Calculated properties

NaNbB2O6 in Cc by r2SCAN -> D_calc 2.88 g/cm³, E_coh per atom 6.33 eV/atom
ThAuSi in P-6m2 by r2SCAN+rVV10 -> net magnetization 0.0 μB/atom
K2ZnO2 in Ibam by r2SCAN -> formation energy -1.5 eV/atom
SbPO4 in P21/m by r2SCAN -> D_calc 4.29 g/cm³, E_coh per atom 4.91 eV/atom [experimental value: density = 4.45 g/cm³ (X-ray density)]
TlBi2O4Cl in P4/mmm by r2SCAN+rVV10 -> D_calc 9.08 g/cm³, formation energy ΔE_cp relative to the most competing phases -16 meV per atom, E_coh per atom 3.79 eV/atom
SnCl2F2 in I4/mmm by G0W0 from r2SCAN -> bandgap calculated with G0W0 5.87 eV
Ge grown at 800 °C and doped with Ga to 10^20.08 cm⁻³ by HSE (25% exact exchange in Si, 33% in Ge) defect energies in mass action (remark: in holes, at the solubility limit) -> log10 doping limit (cm⁻³) 20.64
Y2PtO2 in P-3m1 by r2SCAN -> D_calc 7.91 g/cm³, formation energy ΔE_cp relative to the most competing phases 189 meV per atom, E_coh per atom 6.74 eV/atom
AlSb grown at 700 °C (anion share 0.75) with Zn at a doping level of 10^20.62 cm⁻³ by VASP (PBEsol with hybrid band edges) -> log10 of the free hole concentration p in cm⁻³ 19.85, chemical-potential supersaturation 0.168 eV
Th3P4-type Zr3N4 (100), alternative termination by r2SCAN+rVV10 (remark: may be polar) -> surface energy per unit area 2.3 J m⁻²
TmCuPb in P63mc, (10-12) surface by RPBE -> RPBE-calculated carbon adsorption energy ΔE_C* 2.24 eV
LaPdSb in P63mc, (10-13) surface by r2SCAN+rVV10 -> surface energy per unit area 1.3 J m⁻²
Ni4GaGe3 in R3 by r2SCAN -> cell volume per atom 13 Å^3/atom
Li3InO3 in R-3 by r2SCAN -> formation energy -1.9 eV/atom
SrMgP2O7 in P21 by r2SCAN+rVV10 -> formation energy ΔE_cp relative to the most competing phases 37 meV per atom
Mg3Pd in P63/mmc by r2SCAN -> net magnetization 0.0 μB/atom
O in Al43Ga3In2N48 by HSE (32% exact exchange) -> ΔE vs. unstrained binaries 29 meV per cation
La2PCl2 in R-3m by vdW-DF3-opt2 -> D_calc 4.44 g/cm³, electronic DOS g(E_F) 0.344 per eV per atom
marcasite-type RuSb2 (110) by PBE -> E_vac − E_F 4.2 eV
Rb3GdO3 in C2/m by r2SCAN -> cell volume per atom 24 Å^3/atom
RaPd2P2 (001) in I4/mmm by r2SCAN -> surface energy per unit area 0.7 J m⁻²
BeZnGa6As8 in F-43m by r2SCAN -> D_calc 5.18 g/cm³, E_coh per atom 3.17 eV/atom, electronic DOS g(E_F) 0.248 per eV per atom
CaBe2Ge2-type LaNi2As2 (101), non-spin-polarized by PBE -> E_vac − E_F 3.0 eV
ScAlCO in P63mc, (10-10) surface by HSE06, with the vacuum from r2SCAN+rVV10 -> HSE06 ionization potential 4.39 eV, depth of the HSE06 conduction band minimum below the vacuum level 2.22 eV
U2Co6Al19 in C2/m by r2SCAN (remark: the magnetic order is undecided) -> net magnetization 0.2 μB/atom
Be2ThSe4 in C222 by rev-vdW-DF2 -> cell volume per atom 22 Å^3/atom
Y2Sn (10-10) in P63/mmc by r2SCAN -> surface energy per unit area 1.1 J m⁻²
spinel ZnGa2O4 by r2SCAN -> self-trapping energy E_ST of a hole 0.20 eV, STH level depth 0.94 eV
BaAgP (001) in P4/nmm by r2SCAN+rVV10 -> E_vac − E_F 1.7 eV
LiGaSi2N4 in I-4, (103) surface by r2SCAN (remark: may be polar) -> surface energy per unit area 2.8 J m⁻²
PbCl2 in Fm-3m by r2SCAN -> bulk modulus B_0 42 GPa [experimental value: PbCl2 (Pnma): bulk modulus = 34 GPa (powder, high-pressure XRD equation of state)]
monoclinic RbTaO3 by r2SCAN -> formation energy -2.9 eV/atom